DFT results

formula; symmetry; theory; remark; result; expt.
ordered AlP0.5As0.5; #122; DFT-PBEsol; -; formation energy per atom -0.50 eV atom⁻¹; -
CuBr; #186; DFT-PBEsol; without LO-TO splitting; highest-frequency Γ mode without LO–TO splitting 183 cm^-1; CuBr (F-43m): highest zone-centre phonon 138 cm⁻¹ (single crystal, 80 K, Raman)